With PBE+U, we obtain for Na3Cr2CoO6 [No. 12] a volume per atom of 10 Å3/atom.
With PET-MAD-S 1.6 (machine-learned potential), we obtain for ordered Zr0.5Ti0.5Si [No. 31] (-3% uniaxial strain along [001]) a volume per atom of 16 Å3/atom.
With GGA-PBE, we obtain for PbSrZr2O6 [P4/mmm] (at 6 GPa) a volume per atom of 14 Å3/atom.
Calculations on CaZn2P2 [No. 164] with PBEsol+D3(BJ) yield a volume per atom of 18 Å3/atom. Experiment gives CaZn2P2 (P-3m1) a volume of 19.31 Å³/atom (diffraction).
With GGA-PBEsol, we obtain for Pb3ZrTi2O9 [No. 6] (+3.6% biaxial strain in the (001) plane) a volume per atom of 14 Å3/atom.
Calculations on Zr3Cu [No. 221] (-1.5% uniaxial strain along [111]) with GGA-PBEsol yield a volume per atom of 19 Å3/atom.
With PET-OMat-S (machine-learned potential), we obtain for ZnRuP2 [No. 160] a volume per atom of 19 Å3/atom.
Calculations on TiSi3C4 [No. 115] with GFN1-xTB (tight binding) yield a volume per atom of 11 Å3/atom.
With GGA-PBE, we obtain for Li3AuO [No. 221] a volume per atom of 12 Å3/atom.
With GGA-PBE, we obtain for SrZrO3 [No. 160] a volume per atom of 15 Å3/atom. In experiments on SrZrO3 (Pnma), the volume is 13.79 Å³/atom (diffraction).
With MACE-MPA-0 (machine-learned potential), we obtain for ordered Sr0.5Ca0.5SnO3 [No. 51] (Pmma order with 67% unlike pairs) a volume per atom of 13 Å3/atom.
Calculations on ordered Sn0.5Ge0.5O2 [No. 119] (+2.4% uniaxial strain along [001]) with r²SCAN yield a volume per atom of 12 Å3/atom.
With GGA-PBE, we obtain for ideal β-cristobalite GeO2 a volume per atom of 22 Å3/atom. In experiments on GeO2 (P42/mnm), the volume is 9.26 Å³/atom (diffraction).
Calculations on Mo2N [I41/amd] (+2.4% biaxial strain in the (001) plane) with PET-OMAD-S (machine-learned potential) yield a volume per atom of 12 Å3/atom. In the lab, unstrained Mo2N (I41/amd) shows a volume of 11.76 Å³/atom (diffraction).
With r²SCAN, we obtain for AlIn2GaAs4 [P-42m] (-0.8% uniaxial strain along [001]) a volume per atom of 25 Å3/atom.
With GGA-PBE, we obtain for Ni [Fm-3m] a volume per atom of 11 Å3/atom. Measurements on it find a volume of 10.94 Å³/atom (diffraction).
With vdW-DF-cx, we obtain for Pb3Hg2Te5 [C2/m] a volume per atom of 31 Å3/atom.
Calculations on Mn2Rh3Ni3 [No. 115] with MACE-MPA-0 (machine-learned potential) yield a volume per atom of 13 Å3/atom.
With PBE+D3(BJ), we obtain for ordered W0.25Mo0.75S2 [No. 25] (-3% biaxial strain in the (010) plane) a volume per atom of 16 Å3/atom.
With DFT-LDA, we obtain for PbZnTe2 [No. 156] a volume per atom of 30 Å3/atom.
Calculations on WSeTe [No. 156] with rev-vdW-DF2 yield a volume per atom of 23 Å3/atom.
Calculations on Ti2HgN2 [No. 99] with GGA-PBE yield a volume per atom of 17 Å3/atom.
With MACE-MPA-0+D3(BJ) (machine-learned potential), we obtain for WMo2S6 [No. 8] a volume per atom of 18 Å3/atom.
Calculations on 6H-SiC [No. 186] (started as P63mc (form 2)) with EDIP (force field) yield a volume per atom of 10 Å3/atom. In the lab, it shows a volume of 10.36 Å³/atom (6-layer polytype, diffraction).
With DFT-LDA, we obtain for tetragonal LiInO2 a volume per atom of 11 Å3/atom.
Calculations on B3 AlSb with r²SCAN yield a volume per atom of 30 Å3/atom. Experiment gives it a volume of 28.86 Å³/atom (diffraction).
With GGA-PBE, we obtain for LiBi [No. 123] a volume per atom of 24 Å3/atom.
With PET-OMat-S (machine-learned potential), we obtain for AuAlTe2 [No. 160] a volume per atom of 32 Å3/atom.
Calculations on Ti5CN4 [I4/m] (+1.6% biaxial strain in the (001) plane) with GFN1-xTB (tight binding) yield a volume per atom of 10 Å3/atom.
Calculations on HfPtS4 [No. 10] with PBE+D3(BJ) yield a volume per atom of 20 Å3/atom.
With DFT-LDA, we obtain for HfSnO4 [No. 65] (+2% biaxial strain in the (001) plane) a volume per atom of 12 Å3/atom.
With PET-OMat-S (machine-learned potential), we obtain for Na2Te [P63/mmc] a volume per atom of 28 Å3/atom. In the lab, Na2Te (Fm-3m) shows a volume of 32.60 Å³/atom (diffraction).